Task: estimate the G0W0@r2SCAN, plus r2SCAN's shift by spin-orbit coupling result for orthorhombic I (after r2SCAN+rVV10 structural relaxation).
Answer: calculated least direct gap 2.11 eV
Experiment gives it a band gap of 1.25 eV.

Q: What does vdW-DF-cx give for NaBrO₃ in P2₁3?
A: The calculated least direct gap is 4.49 eV.

Q: What does B3LYP give for Ag2CrO4 in Pnma (on the r2SCAN structure)?
A: The calculated least direct gap is 2.88 eV.

Q: What does B3LYP give for KY(TeO3)2 in Pnma?
A: The calculated least direct gap is 5.00 eV.

Task: estimate the MS2 result for AgNbO3 in Pbcm.
Answer: calculated least direct gap 1.88 eV
Experiment gives it a band gap of 2.8 eV (polycrystal, UV-vis absorption).

Task: estimate the r2SCAN, corrected for spin-orbit coupling result for barium silver tin sulfide (BaAg₂SnS₄) in I222.
Answer: calculated least direct gap 1.30 eV

Q: What does HSE06 with spin-orbit coupling give for AsI₃ in R-3 (after r2SCAN+rVV10 structural relaxation)?
A: The calculated least direct gap is 2.63 eV.

Task: estimate the hybrid DFT (HSE06) result for ZnNa₂Ge₂Se₆ in I4/mcm (after r2SCAN+rVV10 structural relaxation).
Answer: calculated least direct gap 2.38 eV

Task: estimate the GLLB-SC result for Y2Mo4O15 in P21/c (on the r2SCAN structure).
Answer: calculated least direct gap 5.57 eV

Task: estimate the CAM-B3LYP result for Pb₃B₃O₁₀N in Pnma (r²SCAN-relaxed geometry).
Answer: calculated least direct gap 7.46 eV

Q: What does HISS give for SrSn2Se4 in Fdd2 (on the r2SCAN+rVV10 structure) (remark: it relaxed far from the starting structure)?
A: The calculated least direct gap is 2.15 eV.

Q: What does HSE06+D3 give for potassium copper gallium selenide (K₂CuGa₃Se₆) in C2/c?
A: The calculated least direct gap is 2.53 eV.